First-principles data

CuCrTeO6 (Pnn2); r²SCAN+U; maximum atomic magnetic moment μ_max: 2.28 μ_B; magnetisation μ_0M: 0.13 T; magnitude of the spin polarization at the Fermi level: 100 %; energy of the lowest non-ferromagnetic order relative to the ferromagnetic state: -88 meV per magnetic atom
SrPtSi (P2_13), (1 0 0) slab; r²SCAN+rVV10; E_vac − E_F: 3.38 eV
Er2Pt2O7 (Fd-3m); DFT (r2SCAN); theoretical density: 10.72 g/cm³; E_compound − E_competing phases: -143 meV atom⁻¹
MgAlCrS4 (Imma); r²SCAN+rVV10; magnetic moment: 0.00 μ_B/atom
Ti5Ga3B (P6_3/mcm); DFT (r2SCAN); shear modulus G: 101 GPa; tensile modulus: 240 GPa
Tb6RhCd5 (Immm), (0 1 2) slab; DFT (r2SCAN); surface formation energy: 1.10 J m-2
Sr3(BO3)P (P6_3/mmc); DFT (r2SCAN); shear modulus G: 41 GPa; tensile modulus: 101 GPa
CaAg10Zn2 (Fmmm), (101) surface; DFT (r2SCAN); E_vac − E_F: 3.89 eV
perovskite TbGaO3; r²SCAN+U; shear modulus G: 94 GPa; tensile modulus: 245 GPa
Tb5S7 (C2/m); r²SCAN+rVV10 (remark: 4f moments left out); magnetic moment: 0.00 μ_B/atom
BiCu3Se4 (I-42m); Boltzmann equation in r²SCAN (remark: without scattering by electrons; metallic, and in good metals electrons carry most of the heat; the lattice part leaves out scattering by electrons, so may be too high); electronic part of the thermal conductivity (WF law, r2SCAN, 300 K): 11.00 W/(m·K); highest-to-lowest directional ratio of lattice thermal conductivity κ_l at room temperature obtained by solving the BTE with r2SCAN force constants: 1.40; lattice thermal conductivity along the least conductive direction at room temperature (BTE, r2SCAN): 1.91 W/(m·K); average lattice thermal conductivity at room temperature (r2SCAN): 2.42 W/(m·K)
Sr2Pt6Zn3 (R-3c); r²SCAN, with independent particles; imaginary refractive index k of the film at 365 nm: 2.62; refractive index n of the film at 365 nm: 2.31
ilmenite-type ZnSiO3 (R-3); DFT (r2SCAN); shear modulus G: 77 GPa; tensile modulus: 206 GPa
chalcopyrite CuGaTe2, temperature: 300; DFT-PBEsol; c-axis lattice thermal conductivity at room temperature (BTE, PBEsol): 12.90 W/(m·K); vs measured: thermal conductivity = 6.7 W/(m K) (300 K, less the electrons' part, lattice part)
HgAuSeF (P21/m); an optimally tuned hybrid with spin-orbit coupling; computed band-gap energy: 2.87 eV
Sr9Pb3O2 (P-3m1); hybrid DFT (HSE06) (remark: without spin-orbit coupling); computed band-gap energy: 0.33 eV